DFT results

Compound	Symmetry	Case	Functional	Calculated bandgap energy [eV]	experimental value
AgNbO3	Pbcm	on the r2SCAN structure	mTASK	2.5	optical gap = 2.8 eV (roughly, at an unstated temperature, by optical absorption, on a polycrystal)